Compound	Space group	Case	Theory	Result	expt.
CdCl2-type nickelous chloride	R3̄m, no. 166	-	r2SCAN+rVV10	largest atomic spin magnetic moment 1.559 μ_B	ordered moment 2.11 μB (for Ni)
rhombohedral ordered Mg₀.₅Zn₀.₅O	R3̄m, no. 166	-	LDA	lowest optical phonon frequency at Γ (imaginary shown as negative) 173.0 1/cm; orientationally averaged electronic relative permittivity εr,∞ 3.916	-
orthorhombic AuLiO	Fddd, no. 70	-	PBE+D3(BJ)	ΔEf -1.0 eV atom⁻¹	-
WMo6CrN8	Pm	+1% biaxial strain in the (001) plane	PBE	density of electronic states g(E) within roughly 0.4 eV on either side of the Fermi level 0.467 states/eV per atom	-